Computed values

Crystal  Symmetry  System  Functional  Remark  Result  expt.
PbZrO3  I4/m  -  PBE  -  average volume per atom 18.1 Å^3/atom  PbZrO3 (Pbam): volume = 14.27 Å³/atom (100 K, diffraction)
Ta2HfTiO8  Immm  -  MACE-MPA-0 (machine-learned potential)  -  bulk modulus B0 202 GPa  -
AlBAs2  P3m1  -  rVV10  -  theoretical density 4.301 g cm⁻³; mean nearest-neighbour (NN) spacing 2.248 Å; unit cell dimension a 3.602 Å; mean distance between the arsenic site and the 3 closest atoms 2.278 Å  -
Ruddlesden-Popper Ba2ZrO4  I4/mmm, no. 139  -  PET-OMat-S (machine-learned potential)  -  average volume per atom 17.4 Å^3/atom  volume = 17.16 Å³/atom (diffraction)
aluminum indium gallium oxide AlIn2GaO6  R3, no. 146  -  PBE  -  formation energy -1.89 eV per atom  -
ordered ZrSe0.5Te1.5  P3m1, no. 156  +1% biaxial strain parallel to (0001)  rev-vdW-DF2  doubtful  cell length c 13.50 Å; perpendicular strain ε⊥ along the (0001) normal -0.550 %  -
indium gallium aluminum phosphide In2GaAl3P6  Cm, no. 8  -  PW91  doubtful  effective mass of electrons 0.35 m_e  -
SnSSe  P-6m2, no. 187  constrained to the TiSSe lattice  PBE  -  theoretical Eg 0.00 eV  SnSSe (alloy, P-3m1): band gap = 1.59 eV (nanostructure, diffuse reflectance)
cubic barium titanate  -  +1% biaxial strain parallel to (001)  PET-OMat-S (machine-learned potential)  without LO-TO splitting  maximum zone-center phonon frequency (no LO-TO splitting) 452 1/cm  unstrained BaTiO3 (tetragonal perovskite, P4mm): highest zone-centre phonon = 520 cm⁻¹ (powder, 300 K, Raman spectroscopy)
gold gallium selenide AuGaSe2  P-6m2, no. 187  -  LDA  -  average volume per atom 25.6 Å^3/atom  -
cubic antiperovskite Na3OI  -  +1.2% biaxial strain parallel to (001)  PBE  without LO-TO splitting  maximum zone-center phonon frequency (no LO-TO splitting) 310 1/cm  -
SrGeS2  Pmc21, no. 26  -  PBE0@PBE  -  theoretical Eg 1.86 eV  -
diamond cubic tin  -  -  WC  doubtful: it includes the strain energy of another functional's geometry  energy relative to the β-Sn phase 33.24 meV/atom  -
copper zinc sulfide Cu3ZnS4  P3m1, no. 156  -  r²SCAN  -  formation energy -0.43 eV per atom  -
CaIrO3-type gallium oxide  -  -  WC  -  average volume per atom 9.4 Å^3/atom  Ga2O3 (C2/m): volume = 10.44 Å³/atom (273 K, diffraction)
Ag (silver)  C2/m, no. 12  -  TPSS  -  density of states N(E) averaged over approximately EF ± 0.2 eV 0.272 states/eV per atom; ⟨vF⟩ 13.95 10⁵ m/s  -
aluminum tin oxide Al4SnO8  C2/m, no. 12  -1.5% biaxial strain parallel to (001)  PBE+D3(BJ)  -  theoretical Eg 3.59 eV  -
barium nickel phosphide Ba2Ni3P4  Ibam, no. 72  -  PBE  -  formation energy -0.75 eV per atom  -
InNiAu2Sn2  Immm  -  r²SCAN  -  formation energy -0.03 eV per atom  -
calcium indium manganese oxide Ca4In2Mn2O11  P4/mmm, no. 123  -  r²SCAN  not the ground state; doubtful: so small a gap may close between the k-points  theoretical Eg 0.05 eV  -
SnSi5C6  P3m1, no. 156  uniaxially strained by +1.5% along [11-20]  LDA  -  effective mass of electrons 0.41 m_e  -
B2Al2N3P  Pm  -  PBEsol  -  mean distance between the boron site and the 4 closest atoms 1.783 Å  -
L10 NiFe  P4/mmm, no. 123  sheared by +1.8% between the [110] and [001] axes  PBEsol  -  lowest zone-center optical phonon frequency (negative if imaginary) 210.7 1/cm  -
Zn4SnSiO8  F-43m, no. 216  sheared by +1.2% between the [110] and [001] axes  PET-OMat-S (machine-learned potential)  -  E(ε) − E(0) 0.326 meV/atom; shear stress 0.781 GPa  -
PbSi3CGe3  R3m, no. 160  constrained to the SnSi3CGe3 lattice  PBE  -  density of states N(E) averaged over approximately EF ± 0.2 eV 0.247 states/eV per atom  -
lithium titanium tungsten fluoride Li2TiWF12  R-3m, no. 166  +1.5% biaxial strain parallel to (0001)  PBE+D3(BJ)  -  E(ε) − E(0) 0.548 meV/atom; mean in-plane stress (negative in compression) 0.829 GPa  -
Heusler TiCo2Mn  Fm-3m  -  SevenNet-0 (machine-learned potential)  -  formation energy -0.31 eV per atom  -
hafnium niobium carbide HfNbC2  Imma, no. 74  -  MACE-MPA-0 (machine-learned potential)  -  average volume per atom 11.9 Å^3/atom  -
InAl2BSb4  P3m1, no. 156  -  PBE  -  density of states N(E) averaged over approximately EF ± 0.2 eV 0.096 states/eV per atom  -
Fe8CuNi3  P-3m1  at 4 GPa  PBEsol  -  density of states N(E) averaged over approximately EF ± 0.4 eV 1.175 states/eV per atom; spin polarisation in the vicinity of the Fermi level -22.44 %; maximum spin magnetic moment on a single atom 2.383 μB  -
ordered Sn0.5Ge0.5O2  Pmn21, no. 31  -  PBE  -  formation energy -1.58 eV per atom  -
FePtNi2  Pmmm  -2.4% biaxial strain in the (001) plane  EAM (force field)  -  average volume per atom 11.3 Å^3/atom  -